DFT results

| formula | symmetry | case | method | remark | result | observed |
|---|---|---|---|---|---|---|
| TiPtNiRu | F-43m | - | DFT (r2SCAN) | doubtful | formation energy -0.26 eV per atom | - |
| C<sub>4</sub>H<sub>8</sub>N<sub>12</sub>Se<sub>6</sub> | P2<sub>1</sub>/c | - | HSE06+D3(BJ) | - | calculated band gap 0.24 eV | - |
| Sn<sub>2</sub>Cd<sub>2</sub>MgSe<sub>5</sub> | R3m | R3m-ordered, unlike-pair fraction 30% | DFT (r2SCAN) | - | volume 24.2 Å³ per atom | - |
| VKS<sub>2</sub> | R3m | - | PET-OMat-S (machine-learned potential) | without LO-TO splitting | highest zone-center phonon frequency 293 cm⁻¹ | - |
| MoTa<sub>2</sub>S<sub>5</sub>Se | Cm | - | DFT (LDA) | - | density of states within about 0.2 eV of the Fermi level 0.617 states/eV per atom | - |
| Th<sub>4</sub>N<sub>2</sub>Bi<sub>2</sub>SO | C222 | (100)-plane biaxial strain: +1.5%, cell clamped out of plane | hybrid DFT (HSE06) | - | calculated band gap 0.62 eV | - |
| C<sub>18</sub>H<sub>15</sub>ClF<sub>3</sub>NO | P1 | - | DFT (LDA) | - | volume 9.3 Å³ per atom | - |
| silver orthothiophosphate | I-42m | - | DFT-PBEsol | without LO-TO splitting | highest zone-center phonon frequency 477 cm⁻¹ | - |
| C<sub>13</sub>H<sub>10</sub>P<sub>4</sub>O<sub>5</sub> | C2 | - | r²SCAN+D3(BJ) | - | formation energy -0.32 eV per atom | - |
| bismuth oxyselenide | I4/mmm | uniaxial strain ε = -0.8% along [100] | PBEsol+D3(BJ) | - | calculated band gap 0.38 eV | - |
| SnLa<sub>2</sub>SrO<sub>6</sub> | R3 | R3-ordered, unlike-pair fraction 40% | hybrid DFT (HSE06) | doubtful: a label or description may not fit the structure that was computed | energy relative to the R3 order with 71% unlike pairs 12.13 meV/atom | - |
| palladium(II) metaarsenate | P-31m | (10-10)-plane biaxial strain: +1%, cell clamped out of plane | LAK | - | density of states within about 0.2 eV of the Fermi level 0.459 states/eV per atom | - |
| PdCo<sub>2</sub>La<sub>6</sub> | P-31c | - | MACE-MPA-0 (machine-learned potential) | - | volume 33.2 Å³ per atom | - |
| MgSbTe<sub>2</sub>I | C2/m | - | GLLB-SC | - | calculated band gap 2.09 eV | - |
| ilmenite-type zinc tin trioxide | - | uniaxial strain ε = -0.5% along [0001] | DFT (r2SCAN) | - | hole mass (harmonic mean over directions) 2.721 m_e; energy relative to the unstrained cell 0.207 meV/atom; uniaxial stress, positive in tension -0.945 GPa | - |
| RuScSrBaO<sub>6</sub> | F-43m | - | DFT-PBEsol | not the ground state | formation energy -2.56 eV per atom | - |
| GaIn<sub>4</sub>N<sub>2</sub>As<sub>3</sub> | Cm | - | PET-OMAD-S (machine-learned potential) | - | bulk modulus 69 GPa | - |
| orpiment (arsenious sulfide) | P2<sub>1</sub>/c | under uniaxial strain of -3.6% in the [001] direction, other dimensions fixed | HSE06+D3(BJ) | - | calculated smallest direct gap 2.899 eV | unstrained As2S3 (phase not stated): smallest direct gap = 2.9 eV (single crystal, 10 K, strong direct-transition edge, optical absorption) |
| SnSi3CGe3 | P3m1 | - | DFT-PBEsol | - | calculated band gap 0.00 eV | - |
| Mo<sub>3</sub>W<sub>2</sub>Nb<sub>4</sub> | P-3m1 | +0.5% isotropic strain within the (0001) plane | DFT (r2SCAN) | - | volume 16.7 Å³ per atom | - |
| Cu<sub>5</sub>Ge | C2/m | -2.4% isotropic strain within the (100) plane | DFT-PBEsol | - | density of states within about 0.2 eV of the Fermi level 0.298 states/eV per atom; energy relative to the unstrained cell 10.90 meV/atom; mean in-plane stress, positive in tension -6.026 GPa | - |
| Pb<sub>2</sub>VLiO<sub>6</sub> | R3 | - | MS-B86bl | - | calculated smallest direct gap 0.494 eV | - |
| CuNi<sub>2</sub>Co<sub>7</sub> | P3m1 | uniaxial strain ε = -3.6% along [0001] | PBEsol+DMFT | - | largest lasting moment of a d shell in the paramagnet 0.775 μB; largest instantaneous moment of a d shell 1.609 μB; mass enhancement of the quasiparticles 2.119 | - |
| CFN | I4mm | - | rVV10 | doubtful: two programs disagree under rVV10 | volume 15.8 Å³ per atom | - |
| orthorhombic dibismuth triselenide | Pnma | strained +2.25% in shear between [010] and [001] | hybrid DFT (HSE06) | - | calculated band gap 1.50 eV | unstrained Bi2Se3 (trigonal layered, R-3m): band gap = 0.2 eV (optical measurement) |
| LHO | C2/m | - | DD-r²SCANH | - | calculated smallest direct gap 6.914 eV | - |
| WNbS<sub>5</sub> | P2<sub>1</sub>/m | - | TM | doubtful: it includes the strain energy of another functional's geometry | formation energy -0.87 eV per atom | - |
| Sr<sub>3</sub>Al<sub>3</sub>Si<sub>2</sub>NbO<sub>14</sub> | P321 | - | CHGNet 0.3.0+D3(BJ) (machine-learned potential) | - | elastic constant C44 45.19 GPa; Poisson's ratio (Hill average) 0.310; longitudinal speed of sound in a polycrystal 6.118 km/s; transverse speed of sound in a polycrystal 3.210 km/s; elastic Debye temperature 456.1 K | - |
| Cs2LiNF6 | Fm-3m | - | G0W0+BSE | - | binding energy of the lowest direct exciton 2.426 eV; energy of the lowest bright exciton 3.564 eV; refractive index at 589 nm with excitons 1.796 | - |
| GaPdNb<sub>6</sub> | R-3 | - | MACE-MPA-0 (machine-learned potential) | - | volume 17.5 Å³ per atom | - |
| tetrabromomethane | I-42m | under an applied pressure of 2 GPa | SCAN+rVV10 | - | volume 25.4 Å³ per atom | CBr4 (C2/c) at ambient pressure: volume = 31.88 Å³/atom (diffraction) |
| Ni2PtAl3 | P3m1 | +1% biaxial strain in the (10-10) plane, other dimensions held | DFT (r2SCAN) | - | density of states within about 0.2 eV of the Fermi level 0.472 states/eV per atom; energy relative to the unstrained cell 2.986 meV/atom; mean in-plane stress, positive in tension 3.514 GPa | - |